orthorhombic PbSi3C4 in Pmm2 was studied in GFN1-xTB (tight binding) (remark: without LO-TO splitting), where its highest-frequency Γ mode without LO–TO splitting equals 808 cm-1.
hcp scandium in P6_3/mmc was studied in PBE, where its volume equals 24.6 Å³/atom. When it is measured, the volume is 25.00 Å³/atom (diffraction).
Within SCAN, SrAl2ZrO6 in I-42m is found to have a CBM effective mass of 1.21 mₑ.
PdSe in F-43m was studied in PBEsol, where its formation energy per atom equals -0.06 eV/atom.
matlockite-type SrFCl in P4/nmm was studied in GW (G₀W₀@PBE), where its calculated bandgap energy equals 8.67 eV.
Within r2SCAN, KNaH2S2 in Pm (-1.5% biaxial strain in the (001) plane) is found to have a volume of 20.0 Å³/atom.
tetragonal Ba2ZrTiO6 in P4/mmm (biaxial ε_∥ = -0.75%, (001) plane) was studied in PBE, where its a-axis length equals 5.773 Å, its lattice constant c equals 4.170 Å, its crystallographic density D_x equals 6.090 g/cm^3, its average nearest-neighbour interatomic distance equals 2.191 Å, its minimum distance from Ba to its nearest neighbors equals 2.887 Å and its d_max from Ba to its first coordination shell equals 2.919 Å.
A 2D sheet of cadmium dichloride (in-plane ε_xx = ε_yy = -1%) was studied in PBEsol, where its ionisation energy equals 7.88 eV.
fluorite-type cobalt disilicide in Fm-3m was studied in LDA, where its elastic stiffness constant C44 equals 96.75 GPa. Experiment gives CoSi2 (Fm-3m) a C44 of 84 GPa (single crystal, 298 K, ultrasonic).
orthorhombic Sn2ZrTiO6 in Pmm2 was studied in PBE, where its lowest q = 0 optical phonon frequency ν_opt (minus sign if imaginary) equals -38.93 cm-1.
Within GW (G₀W₀@PBE), monoclinic ScInAl2N4 in Pm (biaxial ε_∥ = +1.5%, (100) plane) is found to have a calculated bandgap energy of 3.03 eV.
hexagonal NaNbS2 in P6_3/mmc was studied in PET-MAD-S 1.6 (machine-learned potential) (remark: without LO-TO splitting), where its highest-frequency Γ mode without LO–TO splitting equals 406 cm-1.
Within LDA, hexagonal Ni6As2P in P-6 ((0001) biaxial strain, ε_∥ = +2.25%, ε_⊥ = 0) is found to have an electronic density of states near the Fermi level (within about 0.2 eV) of 0.703 states/eV per atom.
TaNb2CO2 in Cm (+1% uniaxial strain along [010]) was studied in PBE, where its a-axis length equals 7.842 Å, its cell parameter along the b axis equals 2.998 Å, its lattice constant c equals 5.931 Å, its crystallographic density D_x equals 9.933 g/cm^3, its average nearest-neighbour interatomic distance equals 2.235 Å and its minimum distance from C to its nearest neighbors equals 2.219 Å.
rhombohedral Si7C4Ge3 in R3m (at 1 GPa) was studied in SCAN, where its electronic density of states near the Fermi level (within about 0.4 eV) equals 0.236 states/eV per atom.
Within LDA, D022 titanium trialuminide (uniaxial [110] strain of -0.8%) is found to have a volume of 15.1 Å³/atom.
Within LDA, rhombohedral TaNbC2 in R-3m (biaxial ε_∥ = +0.75%, (0001) plane) is found to have an a-axis length of 3.142 Å, a lattice constant c of 15.21 Å, a crystallographic density D_x of 11.41 g/cm^3, an average nearest-neighbour interatomic distance of 2.209 Å, a minimum distance from C to its nearest neighbors of 2.204 Å and a d_max from C to its first coordination shell of 2.222 Å.
tetragonal Ni3CuAl4 in P4/mmm was studied in PBEsol, where its volume equals 12.0 Å³/atom.
Within PW91, trigonal Ga2AlN3 in P3m1 (ordered P3m1 structure with 33% unlike-atom pairs) is found to have a calculated bandgap energy of 2.76 eV. Experimentally, Ga2AlN3 (alloy, P63mc) has a band gap of 4.09 eV (film, photoluminescence peak).
Within MACE-MPA-0+D3(BJ) (machine-learned potential), rhombohedral Y3Sc4N7 in R-3m (ordered R-3m structure with 43% unlike-atom pairs) is found to have a Θ_D (elastic) of 764.9 K.
Na2LiF3 in P-3m1 (+1% biaxial strain in the (0001) plane) was studied in PBE (remark: without LO-TO splitting), where its highest-frequency Γ mode without LO–TO splitting equals 468 cm-1.
Within PW91, GaInAs2 in P4/mmm is found to have a calculated bandgap energy of 0.00 eV. Experimentally, Ga0.5In0.5As (alloy) has a band gap of 0.8 eV (polycrystal, 100 K, direct, n = 5e16 to 2.5e18 cm-3, photoconductivity).
Within LDA, monoclinic Sn3Si5 in C2/c is found to have a CBM effective mass of 0.24 mₑ.
trigonal Ti3Fe6Sn2C in P-3m1 was studied in PBEsol, where its formation energy per atom equals -0.02 eV/atom.
Within MACE-MPA-0+D3(BJ) (machine-learned potential), Sr2ZrPbO6 in P4/mmm is found to have an elastic stiffness constant C44 of 58.06 GPa, a ν_VRH of 0.276, a longitudinal wave velocity of the polycrystalline aggregate of 6.075 km s⁻¹, a transverse sound velocity v_t of the polycrystalline aggregate of 3.380 km s⁻¹ and a Θ_D (elastic) of 454.6 K.
cubic LuIn3 in Pm-3m was studied in PBE, where its volume equals 24.7 Å³/atom. Experimentally, it has a volume of 23.59 Å³/atom (diffraction).
Within PBEsol, rhombohedral Cd5S4Te in R3m (uniaxial [0001] strain of -0.75%) is found to have a ΔE vs. the undeformed cell of 0.361 meV atom⁻¹ and a longitudinal stress in uniaxial tension (+) or compression (−) of -0.483 GPa.
Y5AlAs6 in P-6m2 was studied in PET-MAD-S 1.6+D3(BJ) (machine-learned potential), where its elastic stiffness constant C44 equals 22.15 GPa and its ν_VRH equals 0.381.
orthorhombic Ag5NiSn2 in Pmm2 (+4.5% [001]/[010] shear strain) was studied in r2SCAN, where its electronic density of states near the Fermi level (within about 0.2 eV) equals 0.342 states/eV per atom, its ΔE vs. the undeformed cell equals 1.634 meV atom⁻¹ and its shear stress component equals 0.692 GPa.
Within PBEsol, Ruddlesden-Popper Sr2ZrO4 (biaxial ε_∥ = -4.5%, (001) plane) is found to have a volume of 14.3 Å³/atom.
Within r2SCAN, orthorhombic zinc metasilicate in Pmn2_1 is found to have a volume of 13.1 Å³/atom. Experimentally, ZnSiO3 (C2/c) has a volume of 11.05 Å³/atom (diffraction).
Within mBJ, trigonal GaScBN3 in P3m1 is found to have a calculated bandgap energy of 3.29 eV.